Simulation summary

r²SCAN gives antifluorite Ag₂Te a V/N of 25.0 Å³/atom. As measured, Ag2Te (P21/c) has a volume of 22.56 Å³/atom (297 K, diffraction).

PET-OMat-S (machine-learned potential) gives Rb2TeF6 (space group Fm-3m) a lowest optical phonon frequency at Γ (imaginary shown as negative) of -55.11 cm^-1.

PBEsol gives Cd1 Se1 Te1 Zn1 (space group R3m) an average electron effective mass of 0.07 m₀.

PBE+D3 predicts that Ga4 S1 Se3 (space group P3m1) has an enthalpy of formation of -0.63 eV atom⁻¹.

PBE gives Al1 Ga2 P3 (space group P3m1) an average electron effective mass of 0.37 m₀.

MACE-MPA-0 (machine-learned potential) predicts that O5 V1 W1 (space group Pmn2₁) (remark: without LO-TO splitting) has a highest Γ-point phonon frequency of 821 cm^-1.

PBE predicts that Co1 Fe3 Ni1 Pt1 (space group P4mm) has a net spin moment of 1.80 μ_B/atom.

PBEsol gives InGaN2 (space group P3m1) (-1% biaxial strain in the (10-10) plane) a computed E_g^dir of 0.330 eV. In experiments on In0.5Ga0.5N (alloy, wurtzite, P63mc), the band gap is 1.75 eV (film, 295 K, optical absorption).